* L12 TiRh₃: DFT-PBE (remark: without LO-TO splitting) top zone-centre optical mode 217 1/cm
* monoclinic Hf1 Si4 Ti1 Zr2 (space group Pm, #6), biaxially strained by -3% in the (001) plane, cell otherwise fixed: DFT (r2SCAN) average nearest-neighbor distance 2.501 angstrom, smallest first-neighbour distance of zirconium 2.621 angstrom, longest Zr bond length in the first coordination shell 2.907 angstrom
* rhombohedral Hf2 N5 Nb1 Zr2 (space group R3m, #160), biaxially strained by -1.5% in the (0001) plane: DFT-PBE cell volume per atom 11.5 A^3/atom
* trigonal ordered ZnS₀.₅Se₀.₅ (space group P3m1, #156), biaxially strained by +3% in the (0001) plane: HSE06@PBE calculated band-gap energy 2.48 eV
* rhombohedral ordered Sn₀.₅Ge₀.₄Si₀.₁ (space group R3m, #160): GFN1-xTB (tight binding) lowest optical phonon frequency at Γ (imaginary shown as negative) 21.86 1/cm
* rock-salt cesium iodide, biaxially strained by -1.5% in the (001) plane: DFT-PBEsol (remark: without LO-TO splitting) top zone-centre optical mode 70 1/cm [expt.: unstrained CsI (Pm-3m): highest zone-centre phonon = 63.71 cm⁻¹ (measured phonon dispersion)]
* CdZnTe2 (space group P3m1): PET-OMAD-S (machine-learned potential) second-order elastic constant C44 14.88 GPa
* monoclinic indium niobate (space group C2/m, #12): DFT-PBEsol hole effective mass (harmonic mean over directions) 2.699 m_0
* LiAg2Bi (space group Fm-3m): SevenNet-l3i5 (machine-learned potential) cell volume per atom 20.8 A^3/atom
* monoclinic Al1 Ga1 In1 Sb3 (space group Cc, #9): PET-OMat-S (machine-learned potential) bulk elastic modulus 43 GPa
* germanium selenide, atomically thin sheet, biaxially strained in plane by -1.5%: RPBE (remark: doubtful: it relaxed to a cell whose proportions differ from the given one's by over 8%; without LO-TO splitting) top zone-centre optical mode 229 1/cm
* Se4 V1 W1, atomically thin sheet, cell parameters taken from WMoSe₄: vdW-DF-C09 vacuum work function 5.59 eV
* hexagonal zirconium nitride (space group P6₃/mmc, #194): PBE+rVV10L calculated band-gap energy 0.00 eV [expt.: ZrN (phase not stated): band gap = 0 eV (metallic, no gap)]
* tetragonal ordered Sn₀.₂Si₀.₈C (space group I4̄, #82): PET-OMat-S (machine-learned potential) second-order elastic constant C44 197.9 GPa, Poisson's ratio (Hill) 0.174, Vickers hardness (empirical model) 23.38 GPa, longitudinal wave velocity of the polycrystalline aggregate 9.652 km/s, polycrystalline transverse sound velocity 6.061 km/s, Debye temperature (elastic) 881.0 K
* CsCu4Se3 (space group P4/mmm): PET-OMAD-S (machine-learned potential) cell volume per atom 20.2 A^3/atom
* γ-tin nitride: WC calculated band-gap energy 0.51 eV [expt.: band gap = 1.55 eV (γ, spinel)]